First-principles data

At the r2SCAN+rVV10 level, a TiGeTe4(041) slab [Cmc2_1] shows a surface energy γ of 0.27 J/m^2.

According to r2SCAN meta-GGA, ZrNiAl [P-62m] has a theoretical density of 6.18 g cm⁻³, a decomposition energy ΔEd (compound minus competing phases) of -60 meV atom⁻¹, a cohesive energy (E_coh) of 5.32 eV/atom and a DOS at the Fermi level of 0.35 per eV per atom.

At the r2SCAN+rVV10 level, 3R-InSe shows a formation energy from the elements of -0.65 eV/atom. Experimentally, it has a formation enthalpy of -118 kJ/mol (at 298 K).

According to r2SCAN meta-GGA, MgIn2SnN4 [I-42m] has a compression modulus of 136 GPa.

According to r2SCAN, for the best-conducting or the mean polarisation, Cu2ZrIn [Fm-3m] has a photon energy at which the imaginary part of the interband dielectric function reaches 1 (highest-conductivity polarization or polarization average) of 0.55 eV.

At the r2SCAN meta-GGA level, Cu3NbSe2S2 [Cmm2] shows a volume per atom of 21.6 Å³/atom.

According to r2SCAN+rVV10, In5Te [P-1] has a shear modulus of 17 GPa and an elastic modulus (E) of 44 GPa.

At the r2SCAN+rVV10 level, half-Heusler LiMgBi shows a compression modulus of 36 GPa.

At the r2SCAN meta-GGA level, Lu2C [R-3m] shows a theoretical density of 9.75 g cm⁻³, a decomposition energy ΔEd (compound minus competing phases) of -92 meV atom⁻¹, a cohesive energy (E_coh) of 5.91 eV/atom and a DOS at the Fermi level of 0.43 per eV per atom.

According to a calculation of effective masses (r2SCAN on HSE06's structure, without spin-orbit coupling), TlBr2 [Pnna] has an energy separation between the CBM and the opposite-spin conduction band edge of 0.00 eV, a splitting between the lowest and next conduction bands at the conduction band minimum of 0.10 eV, a minimum splitting between the top two valence bands near the VBM of 0.00 eV, a hole effective mass in the lightest direction of 7.42 mₑ, a highest hole effective mass in any crystal direction of 9.55 mₑ and a splitting between the spin-up and spin-down valence band maxima of 0.00 eV.

According to Boltzmann equation in r2SCAN, with Na's mass set to 6.9, NaTa3O8 [P2_1/c] (temperature: 300, mass of: Na, mass: 6.9) has a coherence fraction κC/(κP + κC) at 300 K from r2SCAN BTE calculations with one element's mass modified of 12.85 %, a r2SCAN BTE 4ph share of heat-carrying phonon scattering at T = 300 K with mass substitution on one element of 4.4 %, a mean free path Λ50 at which the normalized cumulative κ_lat reaches 0.5 (r²SCAN BTE, one element's mass modified, T = 300 K) of 47.6 nm, a lattice thermal conductivity along the a axis at 300 K from the Boltzmann transport equation in r2SCAN with the atomic mass of one element changed of 3.45 W/(m K), a κL along b at 300 K (r2SCAN, phonon BTE, modified mass for one element) of 5.40 W/(m K) and a κL along c at 300 K (r2SCAN BTE, mass of one atomic species changed) of 3.11 W/(m K).

According to HSE06 hybrid DFT, α-PbO2-type GeO2 has a calculated smallest direct gap of 3.98 eV and a calculated Eg (with SOC) of 3.98 eV. Experimentally, GeO2 (rutile, P42/mnm) has a band gap of 4.68 eV.